Calculated properties

PBE run on Au1 Li1 Sn1 in No. 194, Cd_Au, Cd doping level: 25% finished: DOS near E_F (about ±0.4 eV) = 0.299 states/eV per atom
PBE run on (110)-oriented Nb3 Ni1 Zn1 surface in No. 107, 4.7 Å thick finished: mean NN distance = 2.557 angstrom, film thickness t from the outermost nuclear positions = 2.821 angstrom, minimum atomic pair distance r_min = 2.461 angstrom
optB88-vdW run on ordered In0.5Ga0.5Se in No. 160, freestanding sheet, 1 ML finished: electron effective mass m* = 0.16 mₑ
LDA run on HfZr4 in P-6m2 (remark: doubtful: it includes the strain energy of another functional's geometry) finished: ΔE_f = 0.04 eV atom⁻¹
PBE run on O3 W1 in No. 221, V_O^0, in the tungsten-rich limit, using a cell of 32 atoms finished: E_f = 0.52 eV
PBEsol run on (11-20)-oriented Bi2 Ni1 Pd1 surface in No. 164, 4.3 Å thick finished: workfunction = 3.78 eV
revPBE+D3(BJ) run on Ga6 In2 Se7 Te1 in No. 156 finished: computed maximum bandgap in the neighbourhood of the Fermi energy = 0.444 eV, computed HOMO-LUMO energy gap ΔE_HL = 0.444 eV
PBEsol run on L10 NiFe in P4/mmm, (110) surface, 5.2 Å film finished: workfunction = 4.76 eV
r2SCAN run on (010)-oriented Co1 H6 V1 Zr2 surface in No. 38, 3.6 Å thick (remark: doubtful: it includes the strain energy of another functional's geometry) finished: surface energy = 1.49 J/m2
PBE run on (100)-oriented Al1 N1 O4 surface in No. 82, 4.6 Å thick finished: computed energy band gap = 3.00 eV
r2SCAN run on Ce1 H6 Pr1 in No. 123 (remark: doubtful) finished: DOS near E_F (about ±0.4 eV) = 1.012 states/eV per atom, near-E_F spin polarization = 98.31 %
r2SCAN run on TaAsP in C2/m, (110) surface, 12.3 Å film finished: mean NN distance = 2.536 angstrom, film thickness t from the outermost nuclear positions = 11.40 angstrom, minimum atomic pair distance r_min = 2.371 angstrom
PBE run on (110)-oriented Ir1 O5 W1 surface in No. 38, 4.1 Å thick finished: workfunction = 6.35 eV
PBE run on LaB5C in P4mm, (110) surface, 11.8 Å film finished: mean NN distance = 1.812 angstrom, film thickness t from the outermost nuclear positions = 10.61 angstrom, minimum atomic pair distance r_min = 1.560 angstrom
PBEsol run on (001)-oriented Pt2Mo-type VNi2 surface, 11.3 Å thick finished: workfunction = 5.02 eV
r2SCAN run on MnP2SnSe5S, sheet finished: VBM depth below vacuum = 5.10 eV
PET-OMat-S (machine-learned potential) run on Mo1 S1 Se1 in No. 187, Se_Mo^0 (next to 6 Se), relative to the pure elements, supercell of 24 atoms (remark: doubtful: it includes the strain energy of another functional's geometry) finished: E_f = 5.25 eV
CHGNet 0.3.0 (machine-learned potential) run on (100)-oriented ordered Sn0.5Ge0.5O2 surface in No. 119, 5.9 Å thick finished: surface energy = 0.54 J/m2
bond-order (force field) run on Te1 Zn1 in No. 181 (remark: doubtful: it relaxed to a cell whose proportions differ from the given one's by over 8%) finished: average volume per atom = 24.6 Å³ per atom; vs experiment: Te1 Zn1 (F-43m): volume 28.22 Å³/atom (diffraction)
HSE06 run on In1 N4 Sc2 Y1 in No. 119, V_In^0, 32-site supercell (remark: doubtful) finished: M_tot per cell = 0.252 μB, maximum atom-resolved spin moment = 0.123 μB
PET-OMat-S+D3(BJ) (machine-learned potential) run on Al3 As1 In2 P4 in No. 160 finished: C44 = 32.65 GPa, isotropic Poisson ratio (VRH) = 0.289, Vickers hardness (empirical model) = 5.563 GPa, longitudinal wave velocity of the polycrystalline aggregate = 5.774 km s⁻¹, speed of sound (shear waves, polycrystal) = 3.148 km s⁻¹, Debye temperature from elastic constants = 368.9 K
PBEsol run on (100)-oriented ordered W0.5Mo0.5 surface in No. 65, 4.7 Å thick finished: mean NN distance = 2.642 angstrom, film thickness t from the outermost nuclear positions = 2.956 angstrom, minimum atomic pair distance r_min = 2.629 angstrom
LDA run on Al2 O3 in No. 148, H_i^0, 40-site supercell finished: maximum host-atom displacement = 0.347 angstrom
PBE run on (0001)-oriented Ga1 Mo1 Si1 surface in No. 153, 8.8 Å thick finished: surface energy = 1.94 J/m2